DFT results

one Fe atom on a free-standing 1H-MoS₂ sheet with a MoS3 vacancy complex cut from the top side, three S neighbours of the missing Mo being absent, at its adsorption site for approach from above, sheet supercell of 77 atoms
functional: r2SCAN+rVV10
highest filled level relative to the vacuum (on the atom's side): -5.89 eV
lowest empty level relative to the vacuum (on the atom's side): -5.58 eV

indium gallium zinc oxide InGaZnO₄ in P2/m, migration of the Cr interstitial, with its cations ordered, path: the lowest for long-range travel along one line, charge +3
functional: HSE06
remark: depends on the cell's size; a rival form or path lies close; the supercell may bias an open shell's anisotropy; not checked against measurements
lowest principal value of the saddle's elastic dipole less the ground state's orientation average (positive if it expands the crystal): -11.1 eV
middle principal value of the saddle's elastic dipole less the ground state's orientation average (positive if it expands the crystal): 0.5 eV
highest principal value of the saddle's elastic dipole less the ground state's orientation average (positive if it expands the crystal): 8.6 eV

reaction Ru(dmpd)* + O* → Ru* + CH3C(CH2)CHC(CH3)CH2O* on Ru(10-11), dmpd: 2,4-dimethylpentadienyl
functional: rev-vdW-DF2
remark: the saddle is only one stage's, and another may be higher; a much lower path may exist; DFT didn't follow the whole path
Ru-C distance in the transition state (breaking bond): 2.17 Å
C-O distance in the transition state (forming bond): 2.06 Å
magnitude of the transition state's imaginary frequency (rigid slab): 343 cm-1
net Bader charge on the adsorbate in the transition state: -1.00 e
zero-point correction to the forward barrier: -0.06 eV

tungsten nickel nitride W₃Ni₂N in P4₁32
functional: r2SCAN
lattice constant a: 6.625 Å
experiment: a = 6.663 Å (powder X-ray diffraction)